hexagonal boron nitride (P-6m2), freestanding sheet, 2-layer by LDA -> calculated band gap 4.33 eV; vs expt.: BN (P-6m2): optical gap = 6.1 eV (film, 1 layer, 10 K, deep-UV reflectance and photoluminescence)
trigonal GaAl2In3P3As3 (P31m) by HSE06 -> calculated band gap 1.13 eV
TiNb5CrWC4 (Pm) by PBE -> calculated band gap 0.00 eV
pilsenite (Bi4Te3), (11-20) slab, 6.7-Å-thick slab by PBE+D3 -> calculated band gap 0.00 eV
triclinic Se2S7 (P1) by HSE06@PBE -> calculated band gap 2.25 eV
AlTaO4 (I41md), (110) surface, 9.2 Å film by HSE06@PBE -> calculated band gap 5.00 eV
beta-silicon nitride(0001) slab, 7.3-Å-thick slab by r2SCAN -> calculated band gap 2.32 eV; vs expt.: bulk Si3N4 (cubic spinel, Fd-3m): band gap = 4.8 eV (powder, soft X-ray absorption and emission spectroscopy)
trigonal LaLi3CSe(11-20) slab (P3m1), 10.1-Å-thick slab by HSE06@PBE -> calculated band gap 1.56 eV
monoclinic Ti3SeS2(0 1 0) slab (Cm), 4.9-Å-thick slab by PBEsol -> calculated band gap 0.00 eV
trigonal ordered Mg0.5Zn0.5Se (P3m1) by HSE06@PBE -> calculated band gap 2.47 eV
monoclinic ordered W0.4Mo0.6(0 0 1) slab (C2/m), 8.1-Å-thick slab by PBE -> calculated band gap 0.00 eV
Sr2AlInSn2 (P63mc) by r2SCAN -> calculated band gap 0.00 eV
monoclinic NiPdSi2(1 0 0) slab (P21), 13.4-Å-thick slab by PBEsol -> calculated band gap 0.00 eV
Na2MgSeS (I212121) by LAK (remark: doubtful: the cell isn't fully relaxed) -> calculated band gap 3.22 eV
orthorhombic Co2W2BP(0 1 0) slab (Pmn21), 11.7-Å-thick slab by PBE -> calculated band gap 0.00 eV
WMo2Si6 (C222), (001) surface, 19.8 Å film by PBEsol -> calculated band gap 0.00 eV
perovskite barium zirconium sulfide(0 0 1) slab (Pnma), 13.9-Å-thick slab by HSE06@PBE -> calculated band gap 2.09 eV; vs expt.: bulk BaZrS3 (Pnma): band gap = 1.88 eV (powder, diffuse reflectance)
orthorhombic Nb2TaNa3O9 (Amm2) by r2SCAN -> calculated band gap 2.59 eV
monoclinic ordered Sn0.25Ge0.75O2 (P2) by HSE06@PBE -> calculated band gap 3.47 eV
orthorhombic ordered ZnS0.5Se0.5(0 1 0) slab (Pmc21), 6.8-Å-thick slab by PBE0@PBE -> calculated band gap 3.56 eV
orthorhombic CrTiHf4C2N4 (Amm2) by r2SCAN -> calculated band gap 0.00 eV
monoclinic SeS11 (C2) by B3LYP -> calculated band gap 3.03 eV
trigonal platinum disulfide (P-3m1), freestanding sheet, 4-layer by PBE -> calculated band gap 0.41 eV; vs expt.: PtS2 (1T layered, P-3m1): band gap = 1.03 eV (few layers, film, 3.8 nm, 77 K, STS)
zinc-blende SnC (F-43m), (110) surface, 9.0 Å film, hydrogen-capped by HSE06@PBE -> calculated band gap 2.50 eV